Computed values

PBE0@PBE run on GaAs finished: theoretical largest eigenvalue gap in the neighborhood of the Fermi level = 1.900 eV, theoretical gap between the highest occupied and lowest unoccupied levels = 1.900 eV [experiment: band gap = 1.42 eV (300 K)]
LDA+U run on TiGeO4 (I41/a), (001) surface, 10.2 Å film finished: theoretical energy gap = 2.88 eV
PBE run on RuPdSi4 (R-3m), neutral Ru vacancy, 24-atom cell, from the pure elements finished: formation enthalpy = 1.64 eV
PBE run on rhombohedral SnSi4C3Ge2(11-20) (No. 160), t_film = 3.5 Å finished: valence band maximum below the vacuum level = 4.63 eV
rVV10 run on monoclinic Zr3PtS4Te4 (No. 6), neutral Pt-on-Zr antisite (site 1 of 3), relative to the pure elements, supercell of 24 atoms finished: formation enthalpy = 3.11 eV
r2SCAN run on tetragonal KHF2(100), t_film = 11.2 Å finished: valence band maximum below the vacuum level = 8.67 eV
vdW-DF-C09 run on GaP(110), t_film = 5.8 Å finished: theoretical energy gap = 0.31 eV [experiment: bulk GaP (F-43m): band gap = 2.26 eV (approximate)]
PBEsol run on NbWGe2Si2, (100) film, thickness: approx. 12 Å, indexing: ordered cell, substitution: V for outermost Ge finished: mean NN distance = 2.617 Å, thickness t measured between outermost atomic centres = 10.82 Å, shortest interatomic distance between a substituted site and the remainder of the film = 2.488 Å
r2SCAN run on half-Heusler ZrCoBi, neutral Zr-on-Co antisite, 24-atom simulation cell finished: largest local spin magnetic moment μ_spin = 1.238 μB
PBE run on beta-Si3N4, C substitutional on N (site 2 of 2), 1-in-16 replacement finished: total spin magnetic moment of the cell = 1 μB, largest local spin magnetic moment μ_spin = 0.373 μB
PBE run on rhombohedral InScGaAlO6 (No. 146) (remark: doubtful) finished: hole conductivity effective mass (directional harmonic mean) = 3.416 m_0
LDA run on InGaSe2 (P-3m1), sheet, 2 layers finished: valence band maximum below the vacuum level = 5.72 eV
PBEsol run on Ga3AlAs2P2 (Cm), (010) surface, 3.9 Å film finished: surface energy per unit area = 0.65 J/m2
PBE run on tetragonal Fe2Co3Ni3 (No. 99) finished: DOS near E_F (about ±0.4 eV) = 0.860 states/eV per atom, DOS spin polarization near E_F = -49.52 %, largest local spin magnetic moment μ_spin = 2.682 μB
PET-MAD-S 1.6 (machine-learned potential) run on PtAu (P4/mmm) finished: mean atomic volume = 16.5 A^3/atom
rigid-ion Morse (force field) run on orthorhombic Sn2GeSiO8 (No. 47) (remark: doubtful: the cell and its end members may not have kept one structure) finished: mixing energy relative to Ge3SiO8 and Sn3SiO8 in the Pmmm structure = -8.304 meV atom⁻¹
PBE+D3(BJ) run on AlSb (F-43m) finished: mean atomic volume = 29.2 A^3/atom [experiment: volume = 28.86 Å³/atom (diffraction)]
PBEsol run on InGa4P5 (R3m), (11-20) surface, 5.9 Å film finished: CBM depth below vacuum = 4.98 eV
PBEsol run on WTe2, sheet finished: lattice parameter a = 3.429 Å, lattice parameter b = 6.239 Å, thickness t measured between outermost atomic centres = 4.158 Å
PET-OMat-S (machine-learned potential) run on hexagonal PdNi(11-20) (No. 187), t_film = 8.1 Å finished: surface energy per unit area = 1.61 J/m2
PBE run on trigonal ordered Mg0.5Zn0.5Se(11-20) (No. 156), t_film = 8.3 Å finished: CBM depth below vacuum = 3.69 eV
HSE06@PBE run on tetragonal Li6O2ClBr (No. 123), neutral Cl-on-Br antisite, 40-atom simulation cell finished: theoretical largest eigenvalue gap in the neighborhood of the Fermi level = 6.176 eV, theoretical gap between the highest occupied and lowest unoccupied levels = 6.176 eV
PBE run on tetragonal Ti3CN2(001) (No. 139), t_film = 6.4 Å finished: DOS near E_F (about ±0.2 eV) = 0.329 states/eV per atom
PBEsol run on tetragonal Bi2O2Se (No. 139) finished: formation energy from the elements = -1.05 eV per atom [experiment: formation enthalpy = -437.7 kJ/mol (298 K, temperature dependence of measured decomposition pressure)]